Zn$_{10}$Fe$_3$ in Fmm2, No. 42, (100) slab; DFT-r2SCAN; surface energy 1.30 J/m²
Ga$_3$Y$_2$ in Cmcm, No. 63; DFT-r2SCAN (remark: the magnetic order is undecided); net magnetic moment 0.05 μB per atom
olivine-type Cd$_2$GeO$_4$; r2SCAN+rVV10; shear modulus 39 GPa; Young's modulus 105 GPa
PdMn$_4$S$_8$ in C2/m, No. 12; DFT-r2SCAN; volume 17.9 Å³ per atom
IrFeO$_4$ in I4$_1$md, No. 109; r2SCAN+U; formation energy -1.24 eV per atom
KPd2Pb in Pmmn; DFT-r2SCAN; shear modulus 13 GPa; Young's modulus 33 GPa
Au$_4$Fe in I4/m, No. 87; phonons alone in PBEsol, with the spins held in order, at 300 K; phonon-limited mean free path of electrons at 300 K 10.0 nm; phonon-limited resistivity at 300 K 22.15 μΩ cm
Sc$_5$SbSe$_4$ in Immm, No. 71; Eliashberg theory (on r2SCAN's linear response, with PBEsol's spin-orbit correction); Sommerfeld coefficient γ in r2SCAN, with any correction for spin-orbit coupling 23.92 mJ/(mol K²); superconducting temperature by anisotropic Eliashberg theory in r2SCAN, with any correction for spin-orbit coupling 5.8 K; electron-phonon coupling λ 0.79; superconducting temperature by isotropic Eliashberg theory 5.1 K; spread of the superconducting gap over the Fermi surface in r2SCAN, with any correction for spin-orbit coupling 82 %; London penetration depth without defects in r2SCAN, with any correction for spin-orbit coupling 57 nm
SnZnK$_2$Te$_4$ in I$\bar{4}$2m, No. 121; r2SCAN's bands fitted to HSE06's (with spin-orbit coupling); band gap of the bands used, in HSE06 with spin-orbit coupling 1.12 eV
Ga$_2$SbAs in I$\bar{4}$2d, No. 122; DD-r2SCANH with spin-orbit coupling; theoretical band gap 0.88 eV [experimental value: GaAs0.5Sb0.5 (alloy, F-43m): band gap 0.81 eV]
BiCuSr in P6$_3$/mmc, No. 194; r2SCAN+rVV10; width of the hyperbolic range of photon energy 0.00 eV; chroma C* 7; lightness L* 80; redness a* -4; yellowness b* 6; share of sunlight that a flat surface absorbs 54 %
cubic TiSrO$_3$ in Pm$\bar{3}$m, No. 221; DFT-HSE06; theoretical least direct gap 3.73 eV; theoretical band gap with spin-orbit coupling 3.34 eV [experimental value: smallest direct gap 3.75 eV (perovskite, ellipsometry), band gap 3.2 eV (cubic perovskite)]